{"compound": "rhombohedral ordered In0.4Al0.6As0.2Sb0.8", "space_group": "#160", "method": "PBEsol", "remark": "without LO-TO splitting", "top zone-centre optical mode [cm-1]": 321}
{"compound": "monoclinic ordered Cd0.25Hg0.75O", "space_group": "#6", "method": "HSE06+D3(BJ)", "remark": "without LO-TO splitting", "top zone-centre optical mode [cm-1]": 619}
{"compound": "Mg2Cd4S5Se", "space_group": "Pmm2", "method": "MACE-MPA-0 (machine-learned potential)", "remark": "without LO-TO splitting", "top zone-centre optical mode [cm-1]": 309}
{"compound": "hexagonal Cr3N", "space_group": "#182", "system": "(0001) in-plane biaxial strain of -4.5%", "method": "HSE06", "remark": "without LO-TO splitting", "top zone-centre optical mode [cm-1]": 762}
{"compound": "tetragonal PdPtNi2", "space_group": "#123", "method": "r2SCAN", "remark": "without LO-TO splitting", "top zone-centre optical mode [cm-1]": 233}
{"compound": "rhombohedral BiTlTe2", "space_group": "#160", "method": "LDA", "remark": "without LO-TO splitting", "top zone-centre optical mode [cm-1]": 118}
{"compound": "tetragonal AgNiMg2", "space_group": "#123", "method": "PBEsol", "remark": "without LO-TO splitting", "top zone-centre optical mode [cm-1]": 290}
{"compound": "monoclinic Mo3S3Se2Te", "space_group": "#8", "method": "MACE-MPA-0+D3(BJ) (machine-learned potential)", "remark": "without LO-TO splitting", "top zone-centre optical mode [cm-1]": 419}
{"compound": "cubic InBa2PO6", "space_group": "#225", "method": "PBEsol", "remark": "without LO-TO splitting", "top zone-centre optical mode [cm-1]": 738}
{"compound": "CaF2", "space_group": "Pnma", "method": "r2SCAN", "remark": "without LO-TO splitting", "top zone-centre optical mode [cm-1]": 426, "experiment": "CaF2 (fluorite, Fm-3m): highest zone-centre phonon 320 cm⁻¹ (Raman spectroscopy)"}
{"compound": "NaSeO4", "space_group": "P-1", "method": "HISS", "remark": "without LO-TO splitting", "top zone-centre optical mode [cm-1]": 1068}
{"compound": "cubic InLaF6", "space_group": "#225", "system": "+2% (001) biaxial strain, out-of-plane dimension fixed", "method": "PET-MAD-S 1.6 (machine-learned potential)", "remark": "without LO-TO splitting", "top zone-centre optical mode [cm-1]": 569}
{"compound": "TaMo5", "space_group": "Cmmm", "system": "at 5 GPa", "method": "r2SCAN", "remark": "without LO-TO splitting", "top zone-centre optical mode [cm-1]": 283}
{"compound": "cubic YRa2SbO6", "space_group": "#225", "method": "BEEF-vdW", "remark": "without LO-TO splitting", "top zone-centre optical mode [cm-1]": 683}
{"compound": "CaMgSn", "space_group": "P4/nmm", "method": "PBEsol", "remark": "without LO-TO splitting", "top zone-centre optical mode [cm-1]": 257}
{"compound": "Hg2ZnSeTe2", "space_group": "Imm2", "system": "at 4.5 GPa", "method": "r2SCAN", "remark": "without LO-TO splitting", "top zone-centre optical mode [cm-1]": 205}
{"compound": "tetragonal AlMnRh2", "space_group": "#123", "method": "HISS", "remark": "without LO-TO splitting", "top zone-centre optical mode [cm-1]": 299}
{"compound": "cubic In2CaO4", "space_group": "#227", "system": "-3.6% (001) biaxial strain, out-of-plane dimension fixed", "method": "PBEsol", "remark": "without LO-TO splitting", "top zone-centre optical mode [cm-1]": 638}
{"compound": "rhombohedral AlZnCuBa", "space_group": "#160", "method": "PBEsol", "remark": "without LO-TO splitting", "top zone-centre optical mode [cm-1]": 311}
{"compound": "MgLiCuZn", "space_group": "F-43m", "method": "HSE06", "remark": "without LO-TO splitting", "top zone-centre optical mode [cm-1]": 343}
{"compound": "YP5", "space_group": "P21/m", "system": "-1.6% uniaxial strain along [010]", "method": "MACE-MPA-0 (machine-learned potential)", "remark": "without LO-TO splitting", "top zone-centre optical mode [cm-1]": 372}
{"compound": "Bi4Se3O4", "space_group": "Amm2", "system": "-3.6% biaxial strain in the (010) plane", "method": "HSE06", "remark": "without LO-TO splitting", "top zone-centre optical mode [cm-1]": 438}
{"compound": "KScTe2", "space_group": "R-3m", "method": "SevenNet-0+D3(BJ) (machine-learned potential)", "remark": "without LO-TO splitting", "top zone-centre optical mode [cm-1]": 203}
{"compound": "orthorhombic AlPtLa2", "space_group": "#38", "method": "PBEsol", "remark": "without LO-TO splitting", "top zone-centre optical mode [cm-1]": 273}